r2SCAN+rVV10 gives Sc2SeBr2 (R-3m) a formation energy of -1.8 eV per atom.

Measurements on Se (P3221) find a smallest direct gap of 1.95 eV (at an unstated temperature). r2SCAN+rVV10 predicts that Se (C2/c) has a computed smallest direct gap of 0.62 eV.

DFT-r2SCAN predicts that ThNi5 (P6/mmm) has a CIELAB lightness L* of 84, a color coordinate a* of -1, a CIELAB b* (+ yellow, − blue) of 7 and a C* of 7.

r2SCAN+U shifted to the HSE06 gap gives Ni2Mn3Fe(PO4)6 (P1) a RI at 589 nm (vibration direction 49° from a) of 2.03, a RI at 589 nm (vibration direction 41° from a) of 2.18 and an index of refraction at 38° to the b-axis for a wavelength of 589 nm of 2.21.

DFT-r2SCAN gives Sc6Pd5Ag (Immm) a distance between the nearest scandium and palladium atoms of 2.84 Å and a distance between the nearest scandium and silver atoms of 2.90 Å.

r2SCAN+rVV10 predicts that Rb2HgCl2F2 (I4/mmm) has an effective mass of conduction electrons within the a–b plane of 0.67 m₀ and an electron effective mass along c of 0.44 m₀.

r2SCAN + spin-orbit coupling predicts that Ti2FeCo (Fm-3m) has a spin-only saturation magnetization μ₀M_s of 0.22 T.

DFT-r2SCAN gives CePt3 (Pm-3m) a reflectance (λ = 450 nm) of 59 %, a reflectance (λ = 550 nm) of 56 %, a reflectance (λ = 633 nm) of 50 % and a reflectance (λ = 650 nm) of 49 %.

DFT-r2SCAN predicts that Sc4NCl5 (C2/m) has an unscreened Drude plasma frequency ħω_p of 1.65 eV, a lowest principal unscreened plasma frequency of 0.23 eV, an energy of the lowest-lying plasmon of 2.77 eV, a width Δ(ħω) of the transparency band above the plasmon of 0.13 eV, a percentage of solar radiation absorbed by an opaque slab of 60 % and a visible light transmittance of a 10 nm film of 49 %.

r2SCAN+rVV10 gives Ba6Bi2SbN (P21/c) a formation energy of -1.0 eV per atom.

r2SCAN+U gives KCaPuF6 (P-31c) an average Bader volume per K atom of 20.7 Å3, an average Bader volume per Ca atom of 12.1 Å3, an average Bader volume per Pu atom of 20.1 Å3 and an average Bader volume per F atom of 18.9 Å3.

DFT-r2SCAN gives Ra3Ga3NbSi2O14 (P321) a 3p orbital population per Si atom (occupied states) of 0.9, a centroid of the occupied Si 3p PDOS (E_VBM = 0) of -3.72 eV, a 2p orbital population per O atom (occupied states) of 5.1 and a centroid of the occupied O 2p PDOS (E_VBM = 0) of -2.00 eV.

r2SCAN+rVV10 shifted to the HSE06 gap predicts that CuN4H12I4 (C2/m) has a n(0) of 2.23, a high-frequency dielectric constant of 4.98, a n at 589 nm of 2.66, a static electronic birefringence of 1.136, a birefringence at 589 nm of 1.960 and a direct absorption edge (α = 1 μm⁻¹) of 2.47 eV.

DFT-r2SCAN predicts that Er3Ru2Ge3 (Cmcm) has a C44 of 61.7 GPa, a C55 of 62.0 GPa and a C66 of 75.6 GPa.

DFT-r2SCAN gives CaFeRuAs2 (I-4m2) a 4p orbital population per As atom (occupied states) of 3.9 and a normalized first moment of the occupied As 4p projected density of states about EF of -4.22 eV.

DFT-r2SCAN gives AlCm3S6 (Cmc21) an electron effective mass along the a axis of 0.76 m₀, an electron effective mass along c of 11 m₀ and an electron effective mass along the b axis of 19 m₀.